First-principles data

Calculations on K2WCl6 in Fm-3m with r2SCAN+SOC yield a DOS at E_F of 1.101 states/eV per atom.
Calculations on a sheet of TaNbS2Se2 (+1.6% biaxial strain in its plane) with DFT (PBE) yield a mean density of states in a window of roughly ±0.2 eV centred on E_F of 0.529 states/eV per atom.
With DFT (PBEsol), we obtain for HfZr3O8 in P2 a ⟨d_NN⟩ (Zr site, 6-fold coordination) of 2.106 Å.
Calculations on fluorite HfH2 in Fm-3m with PET-OMat-S (machine-learned potential) (remark: doubtful: the cell is unstable against strain in DFT) yield a second-order elastic constant C11 of 77.62 GPa, a second-order elastic constant C12 of 158.2 GPa and a second-order elastic constant C44 of -18.06 GPa.
Calculations on Ag2AlBC2 in P-6m2 (on the lattice of Na2AlBC2) with DFT (PBEsol) yield a mean NN distance of 2.137 Å and a ⟨d_NN⟩ (Ag site, 18-fold coordination) of 2.941 Å.
With DFT (PBE), we obtain for NiMo in Pm-3m (in the NiFe lattice) a mean density of states in a window of roughly ±0.2 eV centred on E_F of 1.356 states/eV per atom, a mean magnitude of the group velocity on the Fermi surface of 3.742 10⁵ m/s and a largest local spin magnetic moment μ_spin of 0.000 μ_B.
With GFN1-xTB (tight binding), we obtain for wurtzite BAs in P63mc (+1.2% biaxial strain in the (0001) plane) a computed band gap of 2.17 eV. In experiments on unstrained BAs (cubic (zinc blende), F-43m), the band gap is 1.82 eV (single crystal, 300 K, UV-visible absorption).
Calculations on InGa6AlN8 in P-42m (biaxially strained by +2.4% in the (001) plane) with DFT (PBE) yield an ε_⊥ (normal to the (001) plane) of -2.659 %.
With r2SCAN meta-GGA, we obtain for W2NbCN2 in Cm (Cm configuration, 56% heteroatomic pairs) a crystal density of 12.36 g/cc, a mean NN distance of 2.044 Å, a cell length a of 10.35 Å, a lattice parameter b of 5.747 Å, a c-axis length of 5.188 Å and a conventional unit cell angle β of 119.3 °.
With LAK, we obtain for an isolated sheet of Al6Se5S a VBM depth below vacuum of 6.28 eV.
Calculations on CaTiMoO6 in P312 (ε_[0001] = +1%, uniaxial) with DFT (PBE) yield a computed band gap of 2.60 eV.
With DFT (PBE), we obtain for Sn2Si3CGe4 in R3m a formation energy per atom of 0.40 eV atom⁻¹.
With EAM (force field), we obtain for Fe3CoNi8 in Pmmm a bulk modulus K of 159 GPa.
With DFT (PBE), we obtain for In4Al2P3As3 in Pmm2 (biaxially strained by -3% in the (001) plane) a mean atomic volume of 25.2 Å³ per atom.
Calculations on TiMoAl4 in Amm2 with PET-OMat-S (machine-learned potential) yield a bulk modulus K of 118 GPa.
Calculations on HfZrW2P4 in Pmm2 with r2SCAN meta-GGA (remark: doubtful) yield a mean density of states in a window of roughly ±0.2 eV centred on E_F of 0.132 states/eV per atom.
With PBE+rVV10L, we obtain for ZrTi3Si4 in Pm (remark: doubtful: it includes the strain energy of another functional's geometry) a formation energy per atom of -0.82 eV atom⁻¹.
Calculations on Ta2VC3 in I4/mmm (biaxially strained by +0.75% in the (001) plane) with revTPSS yield a mean atomic volume of 10.6 Å³ per atom.
Calculations on Pb3Se2Te in Immm (ε_[010] = -0.8%, uniaxial) with PET-OMat-S (machine-learned potential) yield a mean atomic volume of 31.6 Å³ per atom.
Calculations on Cu3PAs in P-6m2 with DFT (PBEsol) yield a cell length a of 3.802 Å, a c-axis length of 6.758 Å, a crystal density of 5.821 g/cc and a mean NN distance of 2.254 Å.
Calculations on CoNi4Si10 in I4/m (biaxially strained by -1% in the (001) plane) with r2SCAN meta-GGA yield an ε_⊥ (normal to the (001) plane) of 1.221 %.
With DFT (PBEsol), we obtain for Al5In3P2Bi2Sb4 in Cm a mean atomic volume of 29.2 Å³ per atom.
Calculations on GdNb6PbSn4 in R-3m with PBE+U yield a total magnetic moment per atom of 0.58 μB per atom.
Calculations on CrFeBSb in Pmn21 with PET-OMat-S (machine-learned potential) yield a lowest q = 0 optical phonon frequency ν_opt (minus sign if imaginary) of 41.59 cm⁻¹.